Calculated properties

C13H10N4S5 in C2 (under 0.5 GPa) was studied in rVV10, where its volume equals 11.9 Å³ per atom. CsNa2BiSe4 in I-42m was studied in GGA-PBEsol, where its volume equals 33.7 Å³ per atom. orthorhombic perovskite ScVO3 (uniaxial strain ∥ [010]: +1%) was studied in CHGNet 0.3.0 (machine-learned potential), where its volume equals 10.8 Å³ per atom. Within GGA-PBEsol, Ti5Pt4NiGe5 in R3m is found to have a volume of 16.8 Å³ per atom. Within MACE-MPA-0 (machine-learned potential), Ni3PdSn3 in Cm is found to have a volume of 17.0 Å³ per atom. CaAl2Sb in P4/mmm was studied in DFT-LDA, where its volume equals 21.3 Å³ per atom. Within GGA-PBEsol, Li5Ir6Al in Immm is found to have a volume of 12.0 Å³ per atom. Within WC, hcp cadmium in P63/mmc (under 4.5 GPa) (remark: doubtful: the k-mesh, or the interpolation on it, may be too coarse) is found to have a volume of 19.6 Å³ per atom. As measured, Cd (P63/mmc) at ambient pressure has a volume of 21.59 Å³/atom (diffraction). Within GGA-PBEsol, CaPdAu in Imma is found to have a volume of 19.4 Å³ per atom. ScAl3S4F4 in P3m1 was studied in rVV10, where its volume equals 20.2 Å³ per atom. La2Au2Cu in C2/m was studied in r2SCAN meta-GGA, where its volume equals 24.7 Å³ per atom. Within DFT-LDA, Sb4TeSe3Cl4 in P3m1 (biaxial ε_∥ = -1.6%, (0001) plane) is found to have a volume of 26.7 Å³ per atom. Within GGA-PBEsol, Pb2HgSnTe4 in R3m is found to have a volume of 31.2 Å³ per atom. Within r2SCAN meta-GGA, rubidium germanium chloride in Cmcm is found to have a volume of 27.6 Å³ per atom. In experiments on RbGeCl3 (P21/m), the volume is 30.86 Å³/atom (diffraction). KNiSbBr2Cl4 in C2 was studied in PET-OMat-S (machine-learned potential), where its volume equals 31.2 Å³ per atom. Within MACE-MPA-0 (machine-learned potential), Nb8Co4SnSb3 in Cm (biaxial ε_∥ = -2.4%, (100) plane) is found to have a volume of 17.1 Å³ per atom. ZrP2O6F2 in P-3m1 was studied in DFT-LDA, where its volume equals 13.2 Å³ per atom. Within GGA-PBEsol, V2GeO6 in C2/m (spins ferromagnetic) is found to have a volume of 10.1 Å³ per atom. Cr5Ir in P4/mmm (biaxial ε_∥ = -3%, (100) plane) was studied in PET-OMat-S (machine-learned potential), where its volume equals 11.7 Å³ per atom. Ge4SeTe3 in Pm (at 4 GPa) was studied in DFT-LDA, where its volume equals 23.2 Å³ per atom. Within rev-vdW-DF2, sulfur in P3221 (uniaxial strain ∥ [0001]: +1%) (remark: doubtful: it relaxed to a cell whose proportions differ from the given one's by over 8%) is found to have a volume of 23.9 Å³ per atom. Experimentally, unstrained S (Fddd) has a volume of 25.76 Å³/atom (298 K, diffraction). Within GGA-PBEsol, Sc4SnSb2Se in I-42m is found to have a volume of 32.7 Å³ per atom. Within r2SCAN meta-GGA, Zr3Co2Ga3 in P-62m is found to have a volume of 16.6 Å³ per atom. Cu3TaS3Te in R3m (+1% uniaxial strain along [1-100]) was studied in GGA-PBEsol, where its volume equals 21.4 Å³ per atom. MnNi2 in C2/m (uniaxial strain ∥ [010]: +1.5%) was studied in r2SCAN meta-GGA, where its volume equals 11.5 Å³ per atom. MgScPt2Ga2 in P-3m1 was studied in r²SCAN-L, where its volume equals 16.8 Å³ per atom. Ti3Ru5Al2 in P4/mmm was studied in GGA-PBEsol, where its volume equals 13.8 Å³ per atom. Within GGA-PBEsol, LaAg5Se4 in C2/m is found to have a volume of 23.3 Å³ per atom. Within DFT-LDA, BaSbO3 in C2/m is found to have a volume of 15.0 Å³ per atom. Within r2SCAN meta-GGA, SrNbNO2 in Ima2 (at 10 GPa) is found to have a volume of 12.7 Å³ per atom. Within GGA-PBEsol, dicobalt nitride in P42/mnm is found to have a volume of 8.9 Å³ per atom. When Co2N (Pnnm) is measured, the volume is 9.52 Å³/atom (diffraction). Within GGA-PBEsol, Mn2Fe5Zn in I4/mmm (remark: doubtful) is found to have a volume of 10.8 Å³ per atom.